Calculated properties

At the r²SCAN+rVV10 level, Cd3GeO5 (P4/nmm, no. 129) shows a crystallographic density D_x of 6.71 g cm⁻³, an E_hull (compound itself excluded from the hull) of 23 meV atom⁻¹ and a crystal binding energy relative to isolated atoms of 4.00 eV atom⁻¹.

At the band alignment in G0W0 (on r²SCAN's bands) level, HfNAt(001) (Pmmn, no. 59) shows an IP (G0W0) of 6.22 eV and an electron affinity χ of the lowest-energy surface from G_0W_0 of 3.65 eV.

As measured, Li2SnS3 (C2/c) has a band gap of 2.38 eV. At the r²SCAN+rVV10 level, Li2SnS3 (C2/m, no. 12) shows a calculated direct gap E_g^dir of 1.96 eV.

According to r²SCAN+rVV10, CsSbSe2 (P21/c, no. 14) has a total magnetic moment per atom of 0.00 μB/atom.

At the DD-r²SCANH with spin-orbit coupling level, BaP3 (C2/m, no. 12) shows a calculated E_gap of 1.31 eV.

According to r²SCAN+rVV10, Ce2H(NH2)N2 (Pm, no. 6) has a total magnetic moment per atom of 0.00 μB/atom.

According to r2SCAN, TbCo2Si2 (I4/mmm, no. 139) (remark: 4f levels left out) has a calculated E_gap of 0.00 eV.

According to r2SCAN, YCo2Al2C (P4/mmm) has a crystallographic density D_x of 5.51 g cm⁻³, an E_hull (compound itself excluded from the hull) of 221 meV atom⁻¹, a crystal binding energy relative to isolated atoms of 5.02 eV atom⁻¹ and a total density of states (TDOS) at E_F of 0.37 per eV per atom.

According to r2SCAN, BaPdTl (C2/m, no. 12) has a crystallographic density D_x of 8.61 g cm⁻³, an E_hull (compound itself excluded from the hull) of 31 meV atom⁻¹, a crystal binding energy relative to isolated atoms of 3.29 eV atom⁻¹ and a total density of states (TDOS) at E_F of 0.62 per eV per atom.

At the r²SCAN+U, scaled to measurement level, MgAl2O4 spinel (Fd-3m) shows a Mn⁴⁺ R-line energy (r²SCAN+U) of 1.88 eV.

At the r²SCAN+rVV10 level, Ca2BiI (C2/c, no. 15) shows a crystallographic density D_x of 5.00 g cm⁻³, an E_hull (compound itself excluded from the hull) of 8 meV atom⁻¹ and a crystal binding energy relative to isolated atoms of 3.48 eV atom⁻¹.

According to r2SCAN, GeSi10N12(100) (I-43m, no. 217) has a γ_surf of 2.67 J m⁻².

At the r²SCAN level, 700 °C-grown GaSb + 40% AlSb alloy (anion share 0.5, Be dopant at 10^19.65 atoms/cm³) shows a log10 of the hole concentration in cm⁻³ of 19.65, an acceptor energy level of 0.0177 eV, a log10 of the compensating charge density in e/cm³ of 13.27, a log10 of the solubility limit in cm⁻³ of 20.14 and a thermodynamic supersaturation of -0.226 eV.

According to r2SCAN, BIBO (BiB3O6) has an E_ST (hole) of 0.51 eV and a self-trapped hole level depth of 2.04 eV.

According to r2SCAN, CoGaGe (P4/nmm, no. 129) has an E_form of -0.14 eV atom⁻¹.

According to r2SCAN, Mg10Pd9Au2(0001) (P-3, no. 147) has a γ_surf of 1.33 J m⁻².